DFT results

Within r2SCAN, TiVSn<sub>2</sub>O<sub>8</sub> (titanium vanadium tin oxide) (space group Immm, no. 71) is found to have an atomic volume of 11.1 Å³/atom.

hexagonal GaInO<sub>3</sub> (applied [0001]–[11-20] shear of +2.25%) was studied in PBEsol, where its static dielectric constant ε<sub>0</sub> equals 12.8.

Br<sub>2</sub>Cl<sub>6</sub>I<sub>3</sub>Sb (space group P-1, no. 2) (pressure: 4.5 GPa) was studied in rVV10 (remark: without LO-TO splitting), where its ω<sub>max</sub>(Γ) equals 342 cm^-1.

LiAg<sub>3</sub>TiS<sub>4</sub> (lithium silver titanium sulfide) (space group P-43m, no. 215) was studied in r2SCAN, where its harmonic mean of the directional hole effective masses equals 0.695 m₀ and its highest Gamma-point phonon wavenumber of the calculated cell equals 363.4 cm^-1.

ScSbS (space group P4/nmm) was studied in PBEsol, where its frequency of the lowest Γ-point optical mode (negative values denote imaginary frequencies) equals 48.81 cm^-1, its ab-plane electron-phonon resistivity at 300 K equals 8.786 μΩ cm, its phonon contribution to the c-axis resistivity at 300 K equals 200.6 μΩ cm, its e-ph coupling constant equals 0.333 and its 300 K electron mean free path equals 12.82 nm.

Within vdW-DF-cx, PtCoO<sub>2</sub> (platinum cobalt oxide) (space group R-3m, no. 166) ((0001) plane strained biaxially by +1.2%) is found to have a mean magnitude of the group velocity on the Fermi surface of 5.847 10⁵ m/s, a strain energy of 3.750 meV atom⁻¹ and a direction-averaged in-plane stress σ<sub>ip</sub> (positive for tension) of 5.182 GPa.

MnP-type GeNi (+3% [010] uniaxial strain) was studied in r2SCAN, where its unit-cell parameter a equals 5.225 angstrom, its b-axis length equals 3.569 angstrom, its cell length c equals 5.746 angstrom, its ρ equals 8.142 g/cc, its mean nearest-neighbor separation equals 2.326 angstrom and its shortest Ni–neighbor distance in the first coordination shell equals 2.326 angstrom. As measured, GeNi (Pnma) has a = 5.381, b = 3.428, c = 5.811 Å (diffraction, on the paper's own axes).

Within PBEsol, AlGa<sub>2</sub>PTe<sub>3</sub> (space group Cm, no. 8) is found to have an atomic volume of 27.1 Å³/atom.

the Sc-Pb compound Sc<sub>3</sub>Pb (space group P6<sub>3</sub>/mmc, no. 194) was studied in PBEsol, where its B<sub>0</sub> equals 68 GPa.

Within r2SCAN, BrClH<sub>2</sub>O<sub>2</sub>PbSr (space group Cm, no. 8) (+1% [100] uniaxial strain) (remark: without LO-TO splitting) is found to have an ω<sub>max</sub>(Γ) of 3763 cm^-1.

Within MS-PBEl, Ca<sub>2</sub>Cd<sub>3</sub>Se<sub>4</sub>Te (space group Cm, no. 8) (+1.5% [100] uniaxial strain) is found to have a calculated energy band gap of 0.79 eV.

Ge<sub>3</sub>Pb<sub>4</sub>Si (space group P3m1, no. 156) ((10-10) plane strained biaxially by -2.25%) was studied in PBEsol, where its atomic volume equals 30.1 Å³/atom.

In3P2As (space group P63mc) was studied in PBEsol (remark: doubtful: the gap is so narrow that the bands may be inverted), where its conduction-band effective mass equals 0.02 m₀.

Within LDA, the Sc-Co-Ni compound Sc<sub>5</sub>Co<sub>4</sub>Ni (space group P4/mmm, no. 123) is found to have a total magnetic moment per atom of 0.00 μB per atom.

stishovite (SiO2) (space group P42/mnm) (-3% uniaxial strain along [100]) was studied in mBEEF, where its strain energy equals 8.254 meV atom⁻¹ and its σ (uniaxial, tension positive) equals -10.98 GPa.

Within r2SCAN, the Nb-W-Mo compound NbW<sub>5</sub>Mo<sub>2</sub> (space group I4/mmm, no. 139) is found to have an atomic volume of 16.1 Å³/atom.